InAlN$_2$ (P3m1) by DFT-LDA → cell volume per atom 12.5 Å³ per atom
BaSrZrSnO6 (F-43m), +1.6% biaxial strain in the (001) plane, other dimensions held by MACE-MPA-0 (machine-learned potential) → strain energy per atom 7.820 meV/atom, mean in-plane normal stress in the tension-positive convention 5.120 GPa
BaMnPbBi (Imm2) by GGA-PBE → cell volume per atom 33.1 Å³ per atom
AlNbO$_4$ (P$\bar{4}$m2), external pressure of 2 GPa by mBJ (remark: doubtful) → CBM effective mass 0.92 m0
LiScF$_4$ (R$\bar{3}$m), [0001]–[1$\bar{1}$00] shear strain: +3% by GGA-PBEsol (remark: doubtful) → CBM effective mass 7.80 m0
PtSSe (C2/m), +4.5% (010) biaxial strain, out-of-plane dimension fixed by PBE+D3(BJ) → mean nearest-neighbour distance 2.461 Å, min. S–1NN distance 2.424 Å, maximum distance from S to its first-shell neighbors 2.439 Å
Al$_2$InN$_3$ (Cmc2$_1$), biaxially strained by -1.5% in the (001) plane by MACE-MPA-0 (machine-learned potential) → softest optical mode frequency at q = 0 (negative if unstable) 118.0 cm⁻¹
MnCoC$_2$O$_6$ (R$\bar{3}$) by PET-OMat-S (machine-learned potential) → incompressibility 104 GPa
PbHfO$_3$ (Imma) by GGA-PBE → enthalpy of formation -2.58 eV/atom
CdB2I8 (P-3m1) by PBE+D3(BJ) → enthalpy of formation -0.28 eV/atom
GaIn$_3$N$_4$ (P3m1) by revPBE → calculated band-gap energy 0.00 eV
RuNiGe$_2$ (P2$_1$/m), biaxially strained by +1.2% in the (001) plane by PET-MAD-S 1.6 (machine-learned potential) → strain energy per atom 3.317 meV/atom, mean in-plane normal stress in the tension-positive convention 3.055 GPa
ZrAlC$_2$ (P4/mmm) by PET-OMat-S (machine-learned potential) → Hill shear modulus 108.3 GPa, E$_{VRH}$ 271.0 GPa, stiffness matrix element C11 374.6 GPa, stiffness matrix element C12 90.69 GPa, stiffness matrix element C13 101.5 GPa, stiffness matrix element C33 304.2 GPa
Li$_2$Sr$_2$Mg$_2$O$_5$ (P$\bar{3}$m1) by GGA-PBE → CBM effective mass 0.81 m0
Ta$_2$S$_5$ (Cmmm) by MS2 → density of electronic states g(E) within roughly 0.2 eV on either side of the Fermi level 0.523 states/eV per atom
TiVWGe6 (P2) by MACE-MPA-0 (machine-learned potential) → softest optical mode frequency at q = 0 (negative if unstable) 102.3 cm⁻¹
ZrSnSe4, sheet by GGA-PBEsol → workfunction 5.88 eV
SnSi$_5$Ge$_6$ (C2) by GGA-PBE → isotropic aggregate V$_P$ 5.705 km/s, polycrystalline transverse sound velocity 3.498 km/s, Debye temperature derived from elastic moduli 402.6 K
SrCaTi$_2$O$_6$ (P4/mmm) by revPBE → CBM effective mass 0.57 m0
NaCl-type CdSe, +2.4% uniaxial deformation along [111] by GGA-PBEsol (remark: doubtful) → density of electronic states g(E) within roughly 0.2 eV on either side of the Fermi level 0.169 states/eV per atom
Cd$_3$Mg$_3$SSe$_5$ (P3m1) by GGA-PBE → incompressibility 46 GPa
NaLi$_2$F$_3$ (P2/m), biaxially strained by -0.5% in the (010) plane by PET-MAD-S 1.6 (machine-learned potential) → cell volume per atom 9.5 Å³ per atom
GeC (Pm) by AM05 → density of electronic states g(E) within roughly 0.4 eV on either side of the Fermi level 0.219 states/eV per atom
CsCl-type MgLa by r2SCAN meta-GGA → stiffness matrix element C44 37.51 GPa, isotropic Poisson ratio (VRH) 0.244, isotropic aggregate V$_P$ 3.829 km/s, polycrystalline transverse sound velocity 2.228 km/s, Debye temperature derived from elastic moduli 233.4 K
Li$_2$HfMoO$_6$ (R3) by CHGNet 0.3.0 (machine-learned potential) → cell volume per atom 11.8 Å³ per atom
MgCdS$_2$ (P3m1), lattice fixed to that of MgCdSe$_2$ by optB88-vdW → calculated lowest direct bandgap 1.505 eV
Ti$_2$Nb$_5$ (C2/m), biaxially strained by -1% in the (001) plane by MACE-MPA-0 (machine-learned potential) → cell volume per atom 17.9 Å³ per atom
Lu$_2$Ni$_{12}$P$_7$ (P$\bar{6}$), biaxially strained by +1.5% in the (0001) plane by GGA-PBEsol → a-axis lattice constant 9.048 Å, cell parameter along the c axis 3.552 Å, mass density 8.382 g cm⁻³, mean nearest-neighbour distance 2.280 Å, min. Lu–1NN distance 2.814 Å, maximum distance from Lu to its first-shell neighbors 3.220 Å
Al$_4$PAs$_2$Sb (I$\bar{4}$2m) by PET-OMAD-S (machine-learned potential) → cell volume per atom 23.6 Å³ per atom
Co2Ni3Si10 (I4/mmm), -1.5% biaxial strain in the (001) plane by GGA-PBE → density of electronic states g(E) within roughly 0.4 eV on either side of the Fermi level 0.171 states/eV per atom, strain energy per atom 3.849 meV/atom, mean in-plane normal stress in the tension-positive convention -3.180 GPa
rock-salt ZnO by DFT-LDA → cell volume per atom 9.5 Å³ per atom [measured: ZnO (P63mc): volume = 11.90 Å³/atom (298 K, diffraction)]
Zr$_3$Sn (Fm$\bar{3}$m), +1.5% uniaxial deformation along [111] by r2SCAN meta-GGA → density of electronic states g(E) within roughly 0.2 eV on either side of the Fermi level 1.515 states/eV per atom, Fermi-surface average of v$_F$ 2.206 10⁵ m/s, strain energy per atom 1.966 meV/atom, uniaxial tensile stress (negative in compression) 1.907 GPa